V2TaIr in P42/mmc
functional: PBEsol
volume: 14.5 Å³/atom

tetragonal Sc2MnAgC in P4/mmm, uniaxial strain ε = +0.5% along [001]
functional: HSE06
density of states within about 0.4 eV of the Fermi level: 0.421 states/eV per atom
largest spin moment on one atom: 3.616 μB
energy relative to the unstrained cell: 0.247 meV/atom
uniaxial stress, positive in tension: 0.904 GPa

SrTiF5 in C2/c
functional: PBEsol
formation energy: -3.58 eV/atom

cubic ordered Mg0.25Hg0.75Se in Pm-3m
functional: HSE06
computed band gap: 0.00 eV

ScCu2Ga in P4/mmm
functional: PBEsol
volume: 14.8 Å³/atom
measured: ScCu2Ga (Fm-3m): volume 14.59 Å³/atom (diffraction)

tetragonal MgGa2SnN4 in I-42m
functional: PET-OMat-S (machine-learned potential)
elastic constant C44: 111.8 GPa
Poisson's ratio (Hill average): 0.259
longitudinal speed of sound in a polycrystal: 6.755 km/s
transverse speed of sound in a polycrystal: 3.850 km/s
elastic Debye temperature: 542.0 K

Au2AgCoIn2 in P-4m2
functional: PET-OMat-S (machine-learned potential)
remark: not the ground state
elastic constant C11: 64.30 GPa
elastic constant C12: 76.17 GPa
elastic constant C13: 71.44 GPa
elastic constant C33: 88.24 GPa
elastic constant C44: 14.42 GPa

HfTiRuPtSb2 in Cc, +1.6% uniaxial strain along [010]
functional: r2SCAN
remark: without LO-TO splitting
highest zone-center phonon frequency: 253 cm-1

cubic Na2TiTeO6 in Fm-3m
functional: mBJ
median energy of the optical transitions: 7.137 eV

BaY2O2 in I4/mmm
functional: MACE-MPA-0 (machine-learned potential)
bulk modulus: 32 GPa

monoclinic CaTiF6 in C2/m
functional: DSH
computed band gap: 11.72 eV

Sn3Si6C in Imm2, +3% biaxial strain in the (001) plane, other dimensions held
functional: PBEsol
density of states within about 0.2 eV of the Fermi level: 0.148 states/eV per atom
energy relative to the unstrained cell: 20.71 meV/atom
mean in-plane stress, positive in tension: 4.784 GPa

orthorhombic La2PdCu in Amm2
functional: PBEsol
Poisson's ratio (Hill average): 0.396
longitudinal speed of sound in a polycrystal: 3.213 km/s
transverse speed of sound in a polycrystal: 1.335 km/s
elastic Debye temperature: 155.2 K

tetragonal PtPdSi4 in P4/mmm, pressure: 15 GPa
functional: r²SCAN+SOC
volume: 14.7 Å³/atom

orthorhombic NbNi2 in Immm, +3.6% (001) biaxial strain, out-of-plane dimension fixed
functional: PBEsol
remark: without LO-TO splitting
highest zone-center phonon frequency: 215 cm-1

orthorhombic In5P2As2Sb in Imm2
functional: HSE06
computed smallest direct gap: 0.345 eV

tetragonal Ag2CdZrS4 in I-42m
functional: PET-MAD-S 1.6+D3(BJ) (machine-learned potential)
remark: without LO-TO splitting
highest zone-center phonon frequency: 369 cm-1

Mg4InSn in P4/mmm
functional: vdW-DF2
density of states within about 0.2 eV of the Fermi level: 0.335 states/eV per atom

orthorhombic VNb in Cmmm
functional: r2SCAN
density of states within about 0.2 eV of the Fermi level: 1.467 states/eV per atom
mean Fermi velocity: 4.274 10⁵ m/s

tetragonal TaMoN in P4/nmm
functional: TPSS
volume: 12.4 Å³/atom
measured: volume 12.34 Å³/atom (diffraction)

HfVI6 in P-31m
functional: revPBE0
remark: not the ground state
computed band gap: 2.60 eV

monoclinic MgBiSbF8 in Cm
functional: HSE06+D3(BJ)
formation energy: -2.74 eV/atom

Ga3AlP2Sb2 in P3m1
functional: WC
remark: doubtful: it includes the strain energy of another functional's geometry
formation energy: -0.18 eV/atom

BAl2As3 in P3m1
functional: PBEsol on HSE06 bands with spin–orbit coupling
electron mobility at 300 K (mean over directions): 1556 cm²/(V s)
electron mobility at 300 K (in the basal plane): 2003 cm²/(V s)
electron mobility at 300 K (along c): 662.9 cm²/(V s)
hole mobility at 300 K (mean over directions): 448.2 cm²/(V s)
hole mobility at 300 K (in the basal plane): 599.7 cm²/(V s)
hole mobility at 300 K (along c): 145.2 cm²/(V s)